Computed values

triiron boride (Fe3B) [Pnma, No. 62], under biaxial strain of -1% in the (010) plane / DFT-PBEsol / calculated bandgap energy 0.00 eV
CuAl6 [I4/mmm], -2.25% biaxial strain in the (001) plane / DFT-PBEsol / calculated bandgap energy 0.00 eV
Fe3As2O8 [P-1, No. 2], +2% biaxial strain in (001), no Poisson relaxation / hybrid DFT (HSE06) / calculated bandgap energy 2.32 eV
TaCoTe2 [P21/c, No. 14], under an applied pressure of 6 GPa / r²SCAN+D3(BJ) / calculated bandgap energy 0.00 eV
C10H6O6 [C2/c, No. 15], under an applied pressure of 1.5 GPa / HSE06+D3(BJ) / calculated bandgap energy 3.32 eV
Fe2Ir5 [Immm, No. 71] / hybrid DFT (HSE06) (remark: not the ground state) / calculated bandgap energy 0.00 eV
CrIr3 [Pm-3m, No. 221], under +0.75% shear between [110] and [001] / OFR2 / calculated bandgap energy 0.00 eV
C3Se8 [P-1, No. 2], under an applied pressure of 0.5 GPa / r²SCAN+D3(BJ) / calculated bandgap energy 1.16 eV
BaMgZn2 [R3m, No. 160], uniaxial strain ε = +2% along [0001] / TM / calculated bandgap energy 0.00 eV
Fe2Pd3Ni3 [Pmmm, No. 47] / PBEsol+SOC / calculated bandgap energy 0.00 eV
AgTlO2 [R-3m, No. 166] / BLYP / calculated bandgap energy 0.00 eV
ordered PbSe0.5Te0.5 [Fd-3m, No. 227] / HSEsol / calculated bandgap energy 0.92 eV; vs experimental value: PbSe0.5Te0.5 (alloy, Fm-3m): band gap = 0.3 eV (300 K, optical gap)
ordered Hg0.75Mg0.25S [Amm2, No. 38], under +2.4% shear between [001] and [010] / hybrid DFT (HSE06) / calculated bandgap energy 1.12 eV
Ti2VNi3 [R-3m, No. 166], +2% strain along [1-100], no Poisson relaxation / DFT (r2SCAN) / calculated bandgap energy 0.00 eV
RhCo2Ir2Al5 [P4/mmm, No. 123], cell parameters taken from RhCo2Ni2Al5 / optB88-vdW / calculated bandgap energy 0.00 eV
U2BiN2 [I4/mmm], +0.8% biaxial strain in the (001) plane / DFT (LDA) / calculated bandgap energy 0.00 eV
niobium arsenide (NbAs) [I41md, No. 109], uniaxial strain ε = -0.75% along [110] / HSEsol / calculated bandgap energy 0.00 eV; vs experimental value: unstrained NbAs (I41md): band gap = 0 eV (metallic, no gap)
Co6PtNi [C2/m, No. 12], +2.4% strain along [100], no Poisson relaxation / hybrid DFT (HSE06) / calculated bandgap energy 0.00 eV
CuZnGa2 [Cmcm] / optB88-vdW / calculated bandgap energy 0.00 eV
LiLuF4 [I41/a], started as I41/a / HSE06@PBE / calculated bandgap energy 10.29 eV; vs experimental value: band gap = 11.0 eV (scheelite)
SnGeSSe [Pm] / HLE16 / calculated bandgap energy 0.96 eV
Zr2NiSi3 [P63/mmc, No. 194] / vdW-DF3-opt1 / calculated bandgap energy 0.00 eV
MoCrIr6 [P4/mmm, No. 123], uniaxial strain ε = -3% along [100] / MS-PBEl / calculated bandgap energy 0.00 eV
bismuth tungstate (Bi2WO6) [C2/m, No. 12] / B1WC / calculated bandgap energy 3.10 eV